{"formula": "InAlSe3", "sg": "C2/m", "xc": "HSE06@PBE", "calculated smallest direct gap [eV]": 0.853}
{"formula": "matlockite-type SrFBr", "case": "+3.6% shear strain between [001] and [110]", "xc": "PBEsol", "calculated smallest direct gap [eV]": 4.973}
{"formula": "w-boron nitride", "case": "-2% biaxial strain in the (11-20) plane", "xc": "TPSS", "calculated smallest direct gap [eV]": 8.542, "lab value": "BN (hexagonal (h-BN), P63/mmc): smallest direct gap 6.45 eV (film, doped, 300 K, photocurrent excitation spectroscopy)"}
{"formula": "zinc-blende aluminium phosphide", "case": "+1.5% shear strain between [110] and [001]", "xc": "PBE0", "calculated smallest direct gap [eV]": 5.029, "lab value": "unstrained AlP (F-43m): smallest direct gap 3.56 eV (300 K)"}
{"formula": "Cu₂GaAlO₄", "sg": "P3̄m1", "xc": "HSE06+D3(BJ)", "calculated smallest direct gap [eV]": 3.924}
{"formula": "InGa₃O₆", "sg": "R3", "case": "+2.4% biaxial strain in the (0001) plane, other dimensions held", "xc": "PBE", "calculated smallest direct gap [eV]": 1.877, "lab value": "In0.5Ga1.5O3 (alloy, monoclinic beta-Ga2O3 type (dominant), C2/m): band gap 4.55 eV (film)"}
{"formula": "W2SSe3", "sg": "P-6m2", "case": "-3% uniaxial strain along [11-20], other dimensions held", "xc": "GFN1-xTB (tight binding)", "calculated smallest direct gap [eV]": 1.312}
{"formula": "chalcopyrite lithium aluminum ditelluride", "case": "on the lattice of LiGaTe2", "xc": "PBE", "calculated smallest direct gap [eV]": 2.445}
{"formula": "AlB7N8", "sg": "P-6m2", "xc": "PBE+D3(BJ)", "calculated smallest direct gap [eV]": 3.321}
{"formula": "SnGeSi", "sg": "Cm", "xc": "r2SCAN", "calculated smallest direct gap [eV]": 0.362}
{"formula": "hafnium(IV) selenide", "case": "atomically thin sheet, +0.8% biaxial strain in its plane", "xc": "PBEsol", "calculated smallest direct gap [eV]": 1.419}
{"formula": "InAl₃O₆", "sg": "R3", "xc": "PBE0@PBE", "calculated smallest direct gap [eV]": 5.991}
{"formula": "Ga₄SbAs₃", "sg": "P4̄3m", "xc": "r2SCAN+D3(BJ)", "calculated smallest direct gap [eV]": 0.458, "lab value": "GaAs0.75Sb0.25 (alloy, F-43m): band gap 1.08 eV (film, 300 K, photoemission)"}
{"formula": "CaC2-type barium dioxide", "xc": "r2SCAN", "calculated smallest direct gap [eV]": 2.743}
{"formula": "Sn₃Si₂GeSe₁₂", "sg": "P1", "xc": "PBE+D3", "calculated smallest direct gap [eV]": 1.046}
{"formula": "PbS2O5", "sg": "P21/c", "case": "+3% biaxial strain in the (001) plane", "xc": "HSE06@PBE", "calculated smallest direct gap [eV]": 5.003}
{"formula": "perovskite SrTaNO₂", "xc": "PBEsol", "calculated smallest direct gap [eV]": 0.824, "lab value": "band gap 2.1 eV (tetragonal perovskite, powder, diffuse reflectance)"}
{"formula": "SnSi₅C₆", "sg": "P3m1", "xc": "HSE06@PBE", "calculated smallest direct gap [eV]": 3.539}
{"formula": "GeSi₅", "sg": "Pmma", "xc": "PBE", "calculated smallest direct gap [eV]": 0.716}
{"formula": "scandium orthotantalate", "sg": "Pnc2", "case": "+1.6% uniaxial strain along [001], other dimensions held", "xc": "LDA", "calculated smallest direct gap [eV]": 3.518}
{"formula": "KLaTi₂O₆", "sg": "P4/mmm", "case": "+2.4% shear strain between [100] and [001]", "xc": "PBE0", "calculated smallest direct gap [eV]": 4.269}
{"formula": "Ga₅Al₃N₈", "sg": "Cm", "case": "+2% uniaxial strain along [001], other dimensions held", "xc": "PBE", "calculated smallest direct gap [eV]": 2.497}
{"formula": "WMoS₄", "case": "atomically thin sheet, -2% uniaxial strain in its plane, at right angles to a shortest lattice vector", "xc": "vdW-DF-cx", "calculated smallest direct gap [eV]": 1.774}
{"formula": "BiIn3O6", "sg": "R3", "case": "+2.4% biaxial strain in the (11-20) plane", "xc": "HSE06@PBE", "calculated smallest direct gap [eV]": 3.370}
{"formula": "rock-salt magnesium sulphide", "case": "-2% biaxial strain in the (001) plane", "xc": "B3LYP", "calculated smallest direct gap [eV]": 5.604}
{"formula": "alpha-Al2O3", "sg": "R-3c", "xc": "GW (G0W0 from PBE)", "calculated smallest direct gap [eV]": 8.836, "lab value": "band gap 9.0 eV"}
{"formula": "SiGe", "sg": "Cm", "case": "+3% biaxial strain in the (001) plane", "xc": "r2SCAN+rVV10", "calculated smallest direct gap [eV]": 0.592}
{"formula": "VCoSi", "sg": "F4̄3m", "xc": "PBE", "calculated smallest direct gap [eV]": 1.053}
{"formula": "Li6S2HI", "sg": "C2", "case": "-1.5% biaxial strain in the (001) plane", "xc": "PBEsol+D3", "calculated smallest direct gap [eV]": 3.640}
{"formula": "CuSn₂SbCl₈", "sg": "P4mm", "xc": "SCAN", "calculated smallest direct gap [eV]": 0.447}
{"formula": "In₅P₂As₃", "sg": "C2", "xc": "HSE06", "calculated smallest direct gap [eV]": 0.766, "lab value": "In5P2As3 (alloy, F-43m): band gap 0.79 eV (film, 77 K, photoluminescence)"}
{"formula": "Cu₃TaAs₂I₂", "sg": "Cmm2", "case": "+1.5% biaxial strain in the (010) plane, other dimensions held", "xc": "WC", "calculated smallest direct gap [eV]": 0.853}